Calculated properties

Sc2BiSe (Pmmn) by HSE06 (remark: without LO-TO splitting) => highest optical phonon frequency at Γ 245 cm^-1
ZnNi₈ (I4/mmm, No. 139) by PBEsol => formation energy -0.05 eV/atom
Ag₂Te₂S (C2/m, No. 12), uniaxial strain ∥ [010]: -1.5% by r2SCAN => a-axis lattice constant 17.56 Å, lattice parameter b 4.261 Å, unit-cell edge length c 7.282 Å, ρ 6.135 g/cm³, mean nearest-neighbour (NN) spacing 2.557 Å, shortest S–X distance (X in the first shell) 2.429 Å
AuS (P21/c) by LDA (remark: doubtful: it relaxed to a cell whose proportions differ from the given one's by over 8%) => shear modulus (VRH average) 20.34 GPa, VRH Young's modulus 55.98 GPa, Voigt-Reuss-Hill Poisson ratio ν_VRH 0.376, vL (polycrystal) 3.158 km s⁻¹, transverse acoustic velocity vT in polycrystalline form 1.406 km s⁻¹, Debye temperature ΘD from the average sound velocity 178.7 K
Ga₅Mn₂ (P4/mbm, No. 127) by MACE-MPA-0 (machine-learned potential) => atomic volume 15.0 A^3/atom [experiment: volume 15.19 Å³/atom (293 K, diffraction)]
Al₃Mn (P4₂/mnm, No. 136), under biaxial strain of +0.8% in the (001) plane by r2SCAN => magnetic moment per atom 0.25 μ_B/atom
Cs5AuO2Te (P4/mmm), -0.75% uniaxial strain along [001] by r2SCAN => calculated smallest direct gap 1.441 eV
C2H6Mg (P21/c) by HSE06+D3(BJ) => calculated smallest direct gap 3.594 eV, hole effective mass (harmonic mean over directions) 3.079 m_e